Calculated properties

r2SCAN with HSE06 band edges predicts that interstitial Sn in Mg2S4Sn [Pnma, No. 62] (in the growth environment that most promotes this defect) (remark: further charges may be stable) has a defect formation energy E^f for a mid-gap Fermi level of 2.46 eV.
DFT-r2SCAN predicts that a neutral Mg vacancy in MgAl2SiN4 [I-42m] (Mg-rich) has an energy of formation of 6.63 eV.
DFT-HSE06 gives the (103) tetragonal lanthanum oxychloride surface (Cl-terminated, with LaO beneath, from the bulk band edges) an ionization potential (IP) of 7.01 eV.
DFT-r2SCAN predicts that the (100) surface of Ca2Pd2Si [Fdd2] (ending in half a plane of Si over Ca) has an average surface stress (f_xx + f_yy)/2 (positive in tension) of 1.2 N/m.
DFT-r2SCAN predicts that the (11-20) Ba3CrS5 surface [P6_3/mcm, No. 193] (S-terminated, with 2 Ba beneath) has a S surface-atom displacement along the outward normal, referenced to the slab center of -0.09 Å.
r2SCAN+rVV10 with HSE06 band edges gives a S dopant on a Br site in Br10PdY6 [P-1, No. 2] (Wyckoff position 2i (0.45, 0.82, 0.09), at the chemical potential limit that most favours the defect) (remark: further charges may be stable) a defect formation energy E^f for a mid-gap Fermi level of 0.58 eV.
DFT-HSE06 predicts that the (100) AsBBaF10 surface [Pnma, No. 62] (terminated by 3 F, with F, As and 3 F beneath, from the bulk band edges) has an electron affinity (EA) of 4.12 eV.
DFT-r2SCAN gives the (100) InNY3 surface [Pm-3m, No. 221] (YIn-terminated, with Y2N beneath) a work function Φ of 3.16 eV.
r2SCAN with HSE06 band edges gives a H interstitial defect in GaInO3 [R-3, No. 148] (in the growth environment that most promotes this defect) a defect formation energy of the +1 charge state for E_F at the valence band edge of -1.96 eV and a defect formation energy of the 0 charge state for E_F at the valence band edge of 1.44 eV.
When Bi2Pd (I4/mmm) is measured, the volume is 24.46 Å³/atom (diffraction). r2SCAN+rVV10 gives tetragonal Bi2Pd an atomic volume of 24.6 A^3/atom.
r2SCAN with HSE06 band edges gives antisite Si on the Sn sublattice in benitoite-type BaO9Si3Sn a zero-phonon line for electron capture in charge state +1 of 4.69 eV, a structural relaxation energy after a defect of charge +1 captures an electron of 1.39 eV, an average vibrational quantum for electron capture by a centre of charge +1 of 83 meV, a lower bound on the electron–phonon coupling strength (Huang–Rhys S) for electron capture at defect charge +1 of 16.7, a configuration-coordinate crossing-point barrier for electron capture by the +1 charge state of 1.97 eV and a PL peak position for radiative electron capture by the +1 charge state of 3.30 eV.
DFT-r2SCAN predicts that the (001) C3N2Ti6 surface [C2/m, No. 12] (terminated by 3 Ti, with 3 C beneath) has a work function Φ of 4.73 eV.